tetragonal Zr8Cu2AsP (P4/m), (2+2) SL
functional: DFT (r2SCAN)
E_form: -0.59 eV/atom

Cu6InSn (P-6m2), 1 + 1 superlattice
functional: SevenNet-0 (machine-learned potential)
E_form: 0.00 eV/atom

cubic TiFeIrGa (F-43m)
functional: DFT (PBEsol)
E_form: -0.68 eV/atom

tetragonal Ta2VFe (P4/mmm)
functional: RPA@PBEsol
remark: doubtful: it includes the strain energy of another functional's geometry
E_form: -0.09 eV/atom

TaRhCuPt3 (R3m)
functional: r2SCAN+rVV10
remark: doubtful: it includes the strain energy of another functional's geometry
E_form: -0.24 eV/atom

cubic Ca2SiGeO6 (Fm-3m), (1+1) SL
functional: DFT (r2SCAN)
E_form: -2.75 eV/atom

tetragonal MoPdCoNiGe2 (P4mm), (2+2) SL
functional: DFT (r2SCAN)
E_form: -0.15 eV/atom

Sc4As2BiSb (R-3m), 1 + 1 superlattice
functional: r2SCAN+rVV10
remark: doubtful: it includes the strain energy of another functional's geometry
E_form: -1.28 eV/atom

orthorhombic Co2NiCuAl4 (Pmm2)
functional: hybrid DFT (HSE06)
E_form: -0.45 eV/atom

cubic MoCo4Pt (F-43m)
functional: PET-OMat-S (machine-learned potential)
E_form: -0.04 eV/atom

RuTe2 (Pa-3)
functional: BEEF-vdW
E_form: -0.27 eV/atom
measured: formation enthalpy -121.1 kJ/mol (powder, 298.15 K, Knudsen effusion mass spectrometry at 860-1030 K)

trigonal Re2S2SeTe (P3m1)
functional: rev-vdW-DF2
E_form: -0.16 eV/atom